Simulation summary

According to r2SCAN+rVV10, AgCTeO3F3 [R-3] has a ρ_calc of 3.83 g/cm3, a decomposition energy ΔEd (compound minus competing phases) of 594 meV per atom and a cohesive energy of the solid of 3.71 eV/atom.
According to r2SCAN+U, from the elastic constants, F5FeK2 [C2/m] has a longitudinal elastic wave velocity of the polycrystalline aggregate of 4.69 km s⁻¹, a shear-wave speed in the polycrystal of 2.66 km s⁻¹ and an elastic Debye temperature of 357 K.
According to DFT-r2SCAN, a helium interstitial defect (He_i) in ordered Hf0.8Ti0.2N [R-3m] has a M_tot(host cell + one He atom) − M_tot(host cell) of 0.00 μ_B.
At the r2SCAN+rVV10 level, Ag8CaCd3Se8Si4Te8 [C2] shows a magnetic moment per atom of 0.0 μB/atom.
At the DFT-r2SCAN level, MnZn2 [I41/amd] shows a ρ_calc of 7.39 g/cm3, a decomposition energy ΔEd (compound minus competing phases) of 20 meV per atom, a cohesive energy of the solid of 2.14 eV/atom and a Fermi-level density of states of 0.54 per eV per atom.
At the DFT-r2SCAN level, Al2Pd [Fm-3m] shows a magnetic moment per atom of 0.0 μB/atom.
According to DFT-r2SCAN, a dilute Li dopant in Co4Fe [I4/m] has an enthalpy of solution of Li of 0.33 eV, an enthalpy of solution of Li at saturation of 0.33 eV and a ΔV per Li atom of -1.1 Å³.
At the DFT-r2SCAN level, the (110) surface of HfTa2B4 [Immm] shows a specific surface energy of 3.3 J/m^2.
At the DFT-r2SCAN level, a (31-2)-oriented surface of ordered Sr0.2Ca0.8O [C2/m] (remark: with the H2O split) shows a H2O adsorption energy at a metal or metalloid cation site of -1.28 eV and a ΔΔE_ads(H2O − NH3) at a metal/metalloid ion site of -0.75 eV.
At the DFT-r2SCAN level, AsFSrZn [P4/nmm] shows a volume per atom of 19 Å^3/atom.
At the DFT-HSE06 level, BiS6Sc3 [C2/c] shows a computed direct band gap of 2.71 eV and a bandgap calculated with spin–orbit coupling (SOC) of 2.46 eV.
According to r2SCAN+D4, a (013)-oriented surface of ordered Bi2Se1.5S1.5 [Pmc2_1] has a specific surface energy of 0.3 J/m^2.
According to DFT-r2SCAN, Al3La4O10 [I4/mmm] has a volume per atom of 12 Å^3/atom.
At the DFT-HSE06 level, Au2HgSSnTe3 [Cm] shows a computed E_gap of 0.5 eV.
According to the study of a defect (r2SCAN, against HSE06's band edges), a zinc interstitial defect (Zn_i) in N11Si6Y3 [P4bm] has a defect formation energy for a midgap Fermi level, minimized over the allowed atomic chemical potentials of 1.81 eV and an energy to form the interstitial from its elemental reservoir at a mid-gap Fermi level of 1.81 eV.
According to DFT-r2SCAN, calcium titanium trioxide (CaTiO3) [R-3] has an enthalpy of formation of -3.4 eV/atom. In experiments on CaTiO3 (Pnma), the formation enthalpy is -1661 kJ/mol, or -3.442 eV/atom (298 K, Kubaschewski's thermochemical tables).
At the r2SCAN+rVV10 level, Pb15S48V [P1] shows an enthalpy of formation of -0.3 eV/atom.
According to DFT-r2SCAN, a (210)-oriented surface of BaCu2Se2 [Pnma] has an E_vac − E_VBM of 4.1 eV.
At the GW (G0W0 from HSE06) level, Ag2GeTe4Zn [I-4] (start: HSE06) shows a computed E_gap of 1.2 eV.
At the r2SCAN+rVV10 level, calcium molybdenum oxide (CaMoO4) [I4_1/amd] shows a ρ_calc of 3.77 g/cm3, a decomposition energy ΔEd (compound minus competing phases) of 60 meV per atom and a cohesive energy of the solid of 6.00 eV/atom. When CaMoO4 (powellite, I41/a) is measured, the density is 4.3 g/cm³.
At the r2SCAN+rVV10 level, O48PtRu11 [C2] shows a volume per atom of 14 Å^3/atom.
At the DFT-HSE06 level, fergusonite-type samarium orthotantalate (remark: 4f moments left out) shows a magnetic moment per atom of 0.0 μB/atom.
At the DFT-r2SCAN level, a (101)-oriented surface of C3Ti2W2 [C2/m] shows a specific surface energy of 2.3 J/m^2.
At the DFT-r2SCAN level, AlFe3Si2 [P-3m1] shows a bulk modulus B0 of 252 GPa.
According to r2SCAN+rVV10, a (230)-oriented surface of InMg2N4Sb [Pmn2_1] has a specific surface energy of 1.6 J/m^2.
According to DFT-r2SCAN, the (01-12) surface of Y2Al3Si [R-3m] has a specific surface energy of 1.4 J/m^2.
At the r2SCAN+rVV10 level, CdMg5O6 [C2/m] shows an electron density-of-states effective mass of 0.34 m0, a hole DOS mass of 1.72 m0, a minimum interband spacing to the next-higher band over near-edge electron states of 3.51 eV, a smallest principal value of the conduction-band effective mass tensor of 0.35 m0, an effective electron mass mn* in the direction of largest mass of 0.35 m0 and a magnitude of the exchange splitting of the conduction band edge of 0.00 eV.
At the DFT-r2SCAN level, Al16Ga8In7MoO48 [C2] (remark: the magnetic order is undecided) shows a maximum local magnetic moment of 1.80 μ_B, a μ0M of 0.04 T and an energy by which FM order is favored over the best competing order of 0.0 meV per magnetic atom.
At the PBE0 level, Ca24Hf3O32Ru [Pm-3m] shows a computed E_gap of 3.1 eV.
At the DFT-r2SCAN level, CsCl-type SmZn shows an enthalpy of formation of -0.4 eV/atom.
According to DFT-r2SCAN, a fluorine interstitial defect (F_i) in Bi2Mg4O9 [P-3c1] (remark: with one O atom pushed out of its site, with the framework broken) has a single-atom fluorine binding energy in the host of -0.30 eV.
At the HSEsol level, Li17O36RhTa18 [P-3m1] shows a volume per atom of 9 Å^3/atom.